CoPtRu6Si8 [Pm] by PBEsol => total magnetic moment per atom 0.03 μ_B/atom
Fe$_{2}$InSi [P4/mmm], FM ordering by vdW-DF-cx => total magnetic moment per atom 0.32 μ_B/atom
NbFeIrNi [Pmmm], -4.5% biaxial strain in the (001) plane, other dimensions held by PBEsol => total magnetic moment per atom 0.17 μ_B/atom
Fe$_{3}$Pt$_{2}$PdNi$_{6}$ [Pmm2], at 5 gigapascals by HSE06 => total magnetic moment per atom 1.37 μ_B/atom
PdFeCo6 [Cmmm] by LDA => total magnetic moment per atom 1.55 μ_B/atom
Rb$_{3}$RhO$_{4}$ [I4/mmm], in the unit cell of Cs$_{3}$RhO$_{4}$ by vdW-DF2 => total magnetic moment per atom 0.25 μ_B/atom
USeAs [P4/nmm] by mBEEF => total magnetic moment per atom 0.87 μ_B/atom; vs experiment: saturation moment per atom = 0.43 μB (4.2 K, spontaneous moment from easy-axis magnetisation)
MgV$_{2}$O$_{4}$ [Cmcm], FM ordering by PBEsol => total magnetic moment per atom 0.46 μ_B/atom
MgMoF$_{6}$ [R-3] by r2SCAN => total magnetic moment per atom 0.25 μ_B/atom
Ca2RuAgO6 [R3] by HSE06 => total magnetic moment per atom 0.10 μ_B/atom
NaEuAg$_{2}$Cu$_{2}$Ge$_{4}$ [C222] by HSEsol => total magnetic moment per atom 0.69 μ_B/atom
CoAgCu$_{6}$ [P2/m] by HSE06 => total magnetic moment per atom 0.28 μ_B/atom
Nb$_{3}$MnFe$_{2}$ [P4/mmm] by mTASK => total magnetic moment per atom 0.60 μ_B/atom
TaFe$_{2}$ [Fd-3m] by r2SCAN+rVV10 => total magnetic moment per atom 1.39 μ_B/atom
CoSeS [Pmn21], spins ferromagnetic by HSE06 => total magnetic moment per atom 0.33 μ_B/atom
GdCN2F [Cmcm] by HSE06 => total magnetic moment per atom 1.40 μ_B/atom
Mo$_{3}$Co$_{3}$Ag$_{2}$ [Pmm2] by HSE06 => total magnetic moment per atom 0.72 μ_B/atom
ScInGaTiO$_{6}$ [R3], in the unit cell of ScInGaCrO$_{6}$ by r2SCAN => total magnetic moment per atom 0.10 μ_B/atom
Mn2Rh5Cu [I4/mmm], at 8 GPa by r2SCAN (remark: not the ground state) => total magnetic moment per atom 0.05 μ_B/atom
MnRhCoAl [P-43m] by LDA => total magnetic moment per atom 1.00 μ_B/atom
cubic perovskite TlNiF$_{3}$ [Pm-3m], +2% biaxial strain in (110), no Poisson relaxation by PBEsol => total magnetic moment per atom 0.00 μ_B/atom; vs experiment: unstrained TlNiF3 (6H, P63/mmc): saturation moment per atom = 0.084 μB (77 K)
LaMn2 [Fd-3m] by vdW-DF (remark: not the ground state) => total magnetic moment per atom 1.94 μ_B/atom
Fe$_{3}$Pt$_{2}$Pd$_{3}$ [P-4m2] by r2SCAN => total magnetic moment per atom 1.40 μ_B/atom
Fe2CoCuB4 [Imm2, No. 44], -2.4% uniaxial deformation along [100] by PBEsol => total magnetic moment per atom 0.17 μ_B/atom